We ran PET-OMat-S (machine-learned potential) on hexagonal Sn6Co6Mg (P6/mmm, no. 191) and found that its shear modulus (Hill average) is 49.70 GPa, its Young's modulus (Hill average) is 131.3 GPa, its elastic constant C11 is 194.5 GPa, its elastic constant C12 is 79.27 GPa, its elastic constant C13 is 68.50 GPa and its elastic constant C33 is 294.5 GPa.

When rhombohedral Sc3GaO6 (R-3, no. 148) (under 6 GPa) is calculated with GGA-PBE, the static dielectric constant is 17.

When LiMgAuSn (F-43m) is calculated with vdW-DF-cx, the lowest optical phonon at the zone centre (negative if imaginary) is 103.8 cm⁻¹.

When trigonal Zr2HfN3 (P-3m1, no. 164) is calculated with r²SCAN, the lattice constant a is 3.168 Å, the lattice constant c is 16.41 Å, the density is 9.387 g/cm³, the mean distance to the nearest neighbour is 2.277 Å, the shortest distance from N to its first shell of neighbours is 2.261 Å and the longest distance from N to its first shell of neighbours is 2.302 Å.

We ran RPBE on IrPdNi2Si4 (Pm) and found that its formation energy is -0.5 eV per atom.

We ran DFT-LDA on MgZn3O4 (Cm) (at 5 GPa) and found that its volume is 11 Å³ per atom.

When In (I4/mmm) is measured, the volume is 26.14 Å³/atom (diffraction). When In (P6/mmm) is calculated with GGA-PBEsol, the volume is 26 Å³ per atom.

We ran GGA-PBEsol on orthorhombic Tl2ClI (Amm2, no. 38) (uniaxial strain ∥ [100]: -1.5%) and found that its volume is 34 Å³ per atom.

We ran MACE-MPA-0 (machine-learned potential) on LaY2LuO6 (P3m1) and found that its formation energy is -3.6 eV per atom.

We ran GGA-PBE on orthorhombic Re2YSiC (Cmcm, no. 63) ((001) biaxial strain, ε∥ = +2%, ε⊥ = 0) and found that its mean distance to the nearest neighbour is 2.231 Å, its shortest distance from Re to its first shell of neighbours is 1.965 Å and its longest distance from Re to its first shell of neighbours is 1.965 Å.

When cubic LaB6 (Pm-3m, no. 221) is calculated with GGA-PBEsol, the lowest optical phonon at the zone centre (negative if imaginary) is 185.4 cm⁻¹.

When monoclinic ZrSi2O6 (C2, no. 5) (uniaxial strain ∥ [010]: +3.6%) is calculated with rSCAN, the computed smallest direct gap is 5.951 eV.

We ran GGA-PBE on orthorhombic FeMo2 (Fmmm, no. 69) (uniaxial strain ∥ [001]: +3%) and found that its longest distance from Fe to its first shell of neighbours is 3.118 Å and its mean transverse strain is -0.781 %.

When monoclinic GaInO3 (Cm, no. 8) (uniaxial strain ∥ [010]: -1.5%) is calculated with GGA-PBEsol, the energy relative to the unstrained cell is 1.991 meV/atom and the uniaxial stress, positive in tension is -3.366 GPa.

Experimentally, MnS (α, cubic, Fm-3m) has a density of 4 g/cm³ (298 K). When rhombohedral MnS (R-3m, no. 166) is calculated with GGA-PBE, the lattice constant a is 3.641 Å, the lattice constant c is 8.828 Å, the density is 4.276 g/cm³ and the mean distance to the nearest neighbour is 2.566 Å.

When monoclinic AlGa3Sb4 (Cm, no. 8) ((001) biaxial strain, ε∥ = +2.4%, ε⊥ = 0) is calculated with GGA-PBEsol, the energy relative to the unstrained cell is 11.52 meV/atom and the mean in-plane stress, positive in tension is 2.619 GPa.

We ran MACE-MPA-0 (machine-learned potential) on a freestanding sheet of MoWSe4 (biaxial in-plane strain ε = +2%) and found that its lowest optical phonon at the zone centre (negative if imaginary) is 95.97 cm⁻¹.

We ran DFT-LDA on cubic SnSi2 (Fm-3m, no. 225) and found that its density of states within about 0.2 eV of the Fermi level is 0.561 states/eV per atom, its mean Fermi velocity is 11.30 10⁵ m/s and its energy relative to the P-3m1 structure is 604.5 meV/atom.

We ran GGA-PBE on monoclinic TaLuO4 (P2/c, no. 13) and found that its computed band gap is 4.3 eV.

We ran GGA-PBE on CdHgSSe (P3m1) and found that its lowest optical phonon at the zone centre (negative if imaginary) is 27.89 cm⁻¹.

When cubic TbN (Fm-3m, no. 225) is calculated with PET-OMat-S (machine-learned potential), the longitudinal speed of sound in a polycrystal is 5.798 km/s, the transverse speed of sound in a polycrystal is 3.558 km/s and the elastic Debye temperature is 473.0 K.

When orthorhombic SnZrPb2O6 (Pmm2, no. 25) is calculated with r²SCAN, the lattice constant a is 4.137 Å, the lattice constant b is 5.822 Å, the lattice constant c is 5.913 Å, the density is 8.400 g/cm³, the mean distance to the nearest neighbour is 2.110 Å and the shortest distance from Zr to its first shell of neighbours is 2.035 Å.

We ran revPBE on tetragonal Fe4AsP (P4mm, no. 99) ((001) plane strained biaxially by +1.2%) and found that its density of states within about 0.4 eV of the Fermi level is 0.962 states/eV per atom and its largest spin moment on one atom is 2.085 μB.

When hexagonal Na6CTe (P-6m2, no. 187) (at the lattice parameters of Na6CSe) is calculated with GGA-PBEsol, the mean distance to the nearest neighbour is 2.606 Å and the mean distance from the Te site to its 11 nearest neighbours is 3.186 Å.